Simulation summary

[PBE0] 2H-copper gallium oxide: computed widest gap near the Fermi level = 3.081 eV, computed gap between filled and empty levels = 3.081 eV; vs experimental value: CuGaO2 (phase not stated): optical gap 3.6 eV (direct absorption edge, at F and L points)
[DFT-PBE] YLa5O9 (Cm, #8): computed widest gap near the Fermi level = 3.889 eV, computed gap between filled and empty levels = 3.889 eV
[PBEsol0] dicesium trisulfide (Cmc21, #36), point defect As(S) (7-fold site), with 8.33% arsenic (remark: doubtful): computed widest gap near the Fermi level = 2.080 eV
[rev-vdW-DF2] MoWTe4 (P-6m2, #187), point defect Ta(W), substitution level 1/4: computed widest gap near the Fermi level = 0.594 eV, computed gap between filled and empty levels = 0.000 eV
[DFT-PBE] GeSi2 (P-1, #2): computed widest gap near the Fermi level = 0.522 eV, computed gap between filled and empty levels = 0.522 eV
[GFN1-xTB (tight binding)] 2H-WSe2 (P63/mmc), S substituting for Se, 1 in 16: computed widest gap near the Fermi level = 1.343 eV, computed gap between filled and empty levels = 1.343 eV; vs experimental value: undoped WSe2 (P63/mmc): band gap 1.2 eV (indirect)
[HSE06+D3(BJ)] GeSi5N8 (I-4, #82), point defect Al(Si) (site 2 of 2), substitution level 1/10: computed widest gap near the Fermi level = 4.351 eV, computed gap between filled and empty levels = 0.000 eV, net spin moment of the cell = 1 μB, largest spin moment on one atom = 0.075 μB
[revPBE+D3(BJ)] magnesium sulfide (P63mc, #186): computed widest gap near the Fermi level = 3.455 eV, computed gap between filled and empty levels = 3.455 eV
[GFN1-xTB (tight binding)] 2H-WSSe (P63mc, #186), point defect V(Se)[0], periodic cell with 24 atoms (remark: doubtful: it relaxed to a cell whose proportions differ from the given one's by over 8%): computed widest gap near the Fermi level = 0.234 eV, computed gap between filled and empty levels = 0.234 eV; vs experimental value: WSSe (P3m1): optical gap 1.89 eV (film, 1 layer, 4 K, reflectance contrast and photoluminescence)
[DFT (LDA)] Sc2Ge2Te5 (P-3m1, #164), point defect Br(Te) (next to 6 Ge), substitution level 1/20: computed widest gap near the Fermi level = 0.649 eV, computed gap between filled and empty levels = 0.000 eV
[HSE06@PBE] NaPSe2 (C2/m), neutral Se vacancy (5-fold site), 32-atom cell (remark: doubtful): computed widest gap near the Fermi level = 0.646 eV
[WC] FeSi-type RuSi (P213): computed widest gap near the Fermi level = 0.234 eV, computed gap between filled and empty levels = 0.234 eV; vs experimental value: band gap 0.26 eV (electrical transport)
[PBEsol+D3(BJ)] GeSi2N4 (R3m, #160), point defect O(N) (site 4 of 4), substitution level 1/16: computed widest gap near the Fermi level = 1.715 eV, computed gap between filled and empty levels = 0.000 eV
[DFT-HSE06] ZrHfGe2O8 (I-4, #82), point defect P(O) (site 1 of 2), substitution level 1/16: computed widest gap near the Fermi level = 1.236 eV, computed gap between filled and empty levels = 1.033 eV, net spin moment of the cell = 1 μB, largest spin moment on one atom = 0.124 μB
[DFT-PBE] MgCdSSe (P3m1), neutral S-on-Se antisite, 36-atom cell: computed widest gap near the Fermi level = 1.405 eV, computed gap between filled and empty levels = 1.405 eV
[HSE06@PBE] Al2GaIn3N6 (P3m1, #156), point defect Al(In)[0] (site 2 of 3), periodic cell with 36 atoms: computed widest gap near the Fermi level = 1.763 eV, computed gap between filled and empty levels = 1.763 eV
[PBE0@PBE] Al2SeS (P3m1, #156): computed widest gap near the Fermi level = 2.619 eV, computed gap between filled and empty levels = 2.619 eV
[PBE+D3] perovskite potassium magnesium fluoride, point defect O(i)[0], periodic cell with 40 atoms: computed widest gap near the Fermi level = 3.320 eV, computed gap between filled and empty levels = 3.320 eV
[HSE06@PBE] Au3Rb2KSb2 (R-3m, #166): computed widest gap near the Fermi level = 1.585 eV, computed gap between filled and empty levels = 1.585 eV
[DFT (LDA)] PbCdI4 (P3m1), neutral Cd-on-Pb antisite, 24-atom cell: computed widest gap near the Fermi level = 1.752 eV, computed gap between filled and empty levels = 1.752 eV
[DFT (LDA)] MgNaBO3 (C2/c, #15), point defect Pb(Na), substitution level 1/6: computed widest gap near the Fermi level = 2.286 eV, computed gap between filled and empty levels = 0.226 eV
[DFT (LDA)] rock salt rubidium hydride (Fm-3m, #225): computed widest gap near the Fermi level = 2.254 eV, computed gap between filled and empty levels = 2.254 eV; vs experimental value: band gap 4.91 eV (powder, optical transmission)
[DFT-r2SCAN] SnHfO4 (P-421m, #113): computed widest gap near the Fermi level = 3.312 eV, computed gap between filled and empty levels = 3.312 eV
[DFT (LDA)] 2H-molybdenum diselenide, point defect V(Se)[0], periodic cell with 24 atoms: computed widest gap near the Fermi level = 0.222 eV, computed gap between filled and empty levels = 0.222 eV; vs experimental value: undoped MoSe2 (2H, P63/mmc): band gap 1.1 eV (indirect, bulk)